Calculated properties

| crystal | space group | system | theory | remark | result | measured |
|---|---|---|---|---|---|---|
| hcp Pt | P63/mmc | - | DFT-r2SCAN | doubtful | density of states within about 0.2 eV of the Fermi level 1.771 states/eV per atom | - |
| W$_2$Mo$_2$Se$_5$Te$_3$ | P3m1 | - | HSE06@PBE | doubtful: the k-points may have missed a band edge, or a crossing of bands | calculated smallest direct gap 1.161 eV | - |
| K$_4$SnS$_4$ | P$\bar{4}$3m | - | PBEsol+D3(BJ) | - | mean electron mass 0.45 electron masses | - |
| trigonal tellurium | P3$_2$21 | uniaxial strain ε = +1.6% along [11$\bar{2}$0] | PBE+D3(BJ) | without LO-TO splitting | top optical phonon 128 cm⁻¹ | unstrained Te (P3221): highest zone-centre phonon 141 cm⁻¹ (Raman at room temperature) |
| InAl$_2$As$_3$ | C222 | uniaxial strain ε = +1.6% along [010] | DFT (LDA) | - | calculated band gap 0.9 eV | - |
| V$_6$PtPd | P4/mmm | biaxial ε$_∥$ = -1%, (001) plane | DFT-PBE | - | volume 14 Å³ per atom | - |
| ordered Ge$_{0.5}$Si$_{1.5}$C$_3$ | Cm | biaxial ε$_∥$ = -2%, (001) plane | DFT-PBE | - | density of states within about 0.2 eV of the Fermi level 0.171 states/eV per atom; energy relative to the unstrained cell 10.06 meV/atom; mean in-plane stress, positive in tension -8.003 GPa | - |
| InScO$_3$ | R3c | at the lattice parameters of GaScO$_3$ | DFT-HSE06 | - | calculated band gap 5.1 eV | - |
| Sr$_2$ZrNbO$_6$ | P4/mmm | under 12 GPa pressure | DFT-PBEsol | - | lattice constant a 3.993 Å; lattice constant c 8.002 Å; density 5.927 g/cm³; mean distance to the nearest neighbour 2.151 Å; shortest distance from Zr to its first shell of neighbours 1.996 Å; longest distance from Zr to its first shell of neighbours 2.039 Å | - |
| Pb$_4$SnS$_5$ | I4/mmm | at the lattice parameters of Pb$_4$SnSe$_5$ | HSEsol | - | calculated smallest direct gap 0.641 eV | - |
| rock-salt ScN | Fm-3m | - | DFT-r2SCAN | - | shear modulus (Hill average) 168.4 GPa; Young's modulus (Hill average) 399.9 GPa; elastic constant C11 419.0 GPa; elastic constant C12 110.1 GPa; elastic constant C44 178.5 GPa | - |
| YSc$_2$AlN$_4$ | I$\bar{4}$m2 | - | DFT-PBE | - | lattice constant a 4.590 Å; lattice constant c 8.973 Å; density 4.599 g/cm³; mean distance to the nearest neighbour 2.191 Å | - |
| aluminum nitride | - | nanosheet | DFT-r2SCAN | - | mean electron mass 0.53 electron masses | - |
| MgZnW2O8 | P2 | at 4 GPa | DFT-PBE | - | volume 11 Å³ per atom | - |
| rock-salt VC | Fm-3m | - | optB86b-vdW | - | volume 9 Å³ per atom | volume 9.14 Å³/atom (diffraction) |
| BaSrHfPbO$_6$ | Pmm2 | - | DFT-r2SCAN | doubtful | volume 15 Å³ per atom | - |
| KBiHf$_2$O$_6$ | P4/mmm | - | DFT-PBEsol | - | volume 14 Å³ per atom | - |
| ordered In$_{0.4}$Al$_{0.6}$P | R3m | - | HSE03 | - | calculated smallest direct gap 2.271 eV | - |
| ordered Ge$_{0.7}$Si$_{0.3}$ | R3m | uniaxial strain ε = +1.5% along [0001] | DFT-PBE | - | mean transverse strain -0.209 % | - |
| NbReS$_4$ | P$\bar{6}$m2 | - | vdW-DF | doubtful: it includes the strain energy of another functional's geometry | energy of formation -0.8 eV per atom | - |
| auricupride (AuCu$_3$) | - | - | DFT-r2SCAN | without LO-TO splitting | top optical phonon 221 cm⁻¹ | - |
| Cr | Fm-3m | - | DFT-PBE | doubtful | energy relative to the bcc structure 396.2 meV/atom | - |
| LaIn3 | Pm-3m | - | PET-OMAD-S (machine-learned potential) | - | shear modulus (Hill average) 27.34 GPa; Young's modulus (Hill average) 70.90 GPa; elastic constant C11 89.30 GPa; elastic constant C12 42.50 GPa; elastic constant C44 30.34 GPa; Poisson's ratio (Hill average) 0.297 | - |
| rutile (titanium dioxide) | - | uniaxial strain ε = +2% along [001] | revPBE | - | calculated band gap 1.8 eV | unstrained TiO2 (rutile, P42/mnm): band gap 2.9 eV (indirect) |